With HSE06@PBE, we obtain for the (110) surface of rutile GeO2 (space group P42/mnm) (12.5 Å film) a theoretical min. direct gap of 3.099 eV. When bulk GeO2 (rutile, P42/mnm) is measured, the band gap is 4.68 eV (10 K, optical absorption).